| formula | symmetry | case | functional | remark | result | observed |
|---|---|---|---|---|---|---|
| rhombohedral Mg3S3SeZn | R3m, no. 160 | at the lattice parameters of CdMg3S3Se | r2SCAN+D3(BJ)-ATM | - | calculated smallest direct gap 2.580 eV | - |
| orthorhombic AgAlMg | Cmcm, no. 63 | - | r²SCAN | - | phonon-limited resistivity at 300 K 13.0 μΩ cm | - |
| W7Ru | C2/m | - | r²SCAN | - | formation energy 0.09 eV/atom | - |
| trigonal NaScTe2 | P-3m1, no. 164 | - | PET-OMat-S (machine-learned potential) | - | volume 29.5 Å³/atom | - |
| monoclinic Ba2Bi2O2S3 | C2/m, no. 12 | -0.75% (100) biaxial strain | r²SCAN | without LO-TO splitting | highest zone-center phonon frequency 570 cm-1 | - |
| Zr2TaSi6 | C222 | - | r2SCAN+rVV10 | - | calculated band gap 0.00 eV | - |
| HfPtGe2 | P4/nmm | on the lattice of HfCoGe2 | r²SCAN | - | lowest optical phonon at the zone centre (negative if imaginary) 76.38 cm⁻¹ | - |
| zinc-blende AlP | - | shear strain of +3% between the [110] and [001] directions | PBEsol | without LO-TO splitting | highest zone-center phonon frequency 437 cm-1 | unstrained AlP (F-43m): zone-centre TO phonon = 54.6 meV (300 K) |
| monoclinic LiMnO2 | P2/c, no. 13 | - | r2SCANh | - | volume 9.1 Å³/atom | LiMnO2 (Pmmn): volume = 9.23 Å³/atom (diffraction) |
| triclinic Al9Ni2Ti | P-1, no. 2 | - | MEAM (force field) | - | elastic Debye temperature 458.1 K | - |
| Au2SbTe | P-6m2 | - | PBEsol | - | lowest optical phonon at the zone centre (negative if imaginary) 45.46 cm⁻¹ | - |
| monoclinic Au2Na2O4PbSn | C2, no. 5 | at the lattice parameters of Ag2Au2SnPbO4 | HSE06 | - | calculated band gap 1.88 eV | - |
| ScTiB4 | P6/mmm | 1 + 1 superlattice | PBEsol | - | bulk modulus 230 GPa | - |
| orthorhombic Al2As4In3Sb | Imm2, no. 44 | - | HSE06 | - | calculated smallest direct gap 0.893 eV; hole mass (harmonic mean over directions) 0.144 m_e | - |
| CaSn2O5 | Cmcm | - | LDA | doubtful: it includes the strain energy of another functional's geometry | formation energy -2.17 eV/atom | - |
| tetragonal Au4Ti | I4/m, no. 87 | +0.75% uniaxial strain parallel to [100] | HSE06 | - | calculated band gap 0.00 eV | - |